Computed values

Crystal	Symmetry	Case	Functional	Remark	Result	experimental value
Ir₂Si₂Sr	I4/mmm	+3% [100] uniaxial strain	PET-OMAD-S (machine-learned potential)	-	volume 17.7 Å³ per atom	-
Co₂IrSi₅Ti	P3m1	(0001)-plane biaxial strain: +1%	r2SCAN meta-GGA	-	lattice constant a 3.905 Å; lattice constant c 9.610 Å; density 6.520 g/cm³; mean distance to the nearest neighbour 2.335 Å; shortest distance from Ti to its first shell of neighbours 2.401 Å; longest distance from Ti to its first shell of neighbours 2.758 Å	-
C5RuSe5	C2/c	-	evGW0@r2SCAN	-	calculated band gap 2.34 eV	-
C₄H₆N₆O₃	C2/c	under 4 GPa	HSE06+D3	-	calculated band gap 3.46 eV	-
BCu₂Pd₆	Fm3̄m	at the lattice parameters of Pd₆Ag₂B	mBEEF	-	density of states within about 0.2 eV of the Fermi level 0.482 states/eV per atom	-
Mg₄PdPt₂	R3̄m	-	HSE06 hybrid DFT	-	elastic constant C33 139.6 GPa; elastic constant C44 34.42 GPa; Poisson's ratio (Hill average) 0.324; longitudinal speed of sound in a polycrystal 4.189 km/s; transverse speed of sound in a polycrystal 2.139 km/s; elastic Debye temperature 274.4 K	-
L10 FeNi	P4/mmm	-	TPSS	-	net moment 1.65 μB per atom	FeNi (alloy, Fm-3m): saturation moment per atom 1.64 μB (magnetic induction)
O₆SrW₂	P3̄1m	-	r2SCAN meta-GGA	-	density 7.103 g/cm³; mean distance to the nearest neighbour 2.038 Å; lattice constant a 5.376 Å; lattice constant c 5.150 Å; mean distance from the Sr site to its 6 nearest neighbours 2.559 Å	-
Ni₃Pt₅Si₄	I4̄2m	ordered, space group I4̄2m, 58% unlike pairs	optPBE-vdW	-	volume 14.9 Å³ per atom	-
LiLu₂O₆Os	P2₁/c	at the lattice parameters of LiLa₂OsO₆	DFT (PBEsol)	-	net moment 0.30 μB per atom	-
cubic K2TeBr6	Fm-3m	-2% uniaxial strain along [001]	r2SCAN meta-GGA	-	hole mass (harmonic mean over directions) 1.327 m_e; energy relative to the unstrained cell 0.573 meV/atom; uniaxial stress, positive in tension -0.254 GPa	-
PoBiBr	P3m1	-	MS1	-	mean electron mass 0.13 electron masses	-
VReFe4	F-43m	+2% biaxial strain in the (001) plane, other dimensions held	DFT-LDA	-	calculated band gap 0.00 eV	-
AuNi₂Te₆	P3̄1m	-	DFT (PBEsol)	-	calculated band gap 0.00 eV	-
In₃Mn₂	P4/m	-	DFT (PBEsol)	not the ground state	lowest optical phonon at the zone centre (negative if imaginary) 76.26 cm⁻¹	-
NiS₂Ti₆	P6̄2m	-	PET-OMat-S (machine-learned potential)	-	shear modulus (Hill average) 78.02 GPa; Young's modulus (Hill average) 198.1 GPa; elastic constant C11 251.2 GPa; elastic constant C12 92.02 GPa; elastic constant C13 94.13 GPa; elastic constant C33 227.8 GPa	-
Co₃Ni₂Ru	Amm2	-	HISS	-	net moment 1.55 μB per atom	-
BeHg3S4	P-43m	at 0.5 GPa	rMGGAC	-	mean electron mass 0.17 electron masses	-
ordered In₀.₂Ga₀.₈N	Cm	-	PET-OMAD-S (machine-learned potential)	-	volume 12.1 Å³ per atom	-
MoCoGe	Pnma	at 6 GPa	SCAN	-	density of states within about 0.4 eV of the Fermi level 0.809 states/eV per atom	-
FePd₂Ti	I4/mmm	-	DFT (PBEsol)	-	net moment 0.58 μB per atom	-
Co₂Mg₃Y₂	C2/m	(010)-plane biaxial strain: +4.5%	MACE-MPA-0 (machine-learned potential)	-	energy relative to the unstrained cell 8.147 meV/atom; mean in-plane stress, positive in tension 1.274 GPa	-
InGa7Se7S	P3m1	at 1.5 GPa	rev-vdW-DF2	-	mean electron mass 0.10 electron masses	-
CuS₂Sc₅Se₆	R3m	(0001)-plane biaxial strain: +0.5%	HSE06 hybrid DFT	-	volume 23.7 Å³ per atom	-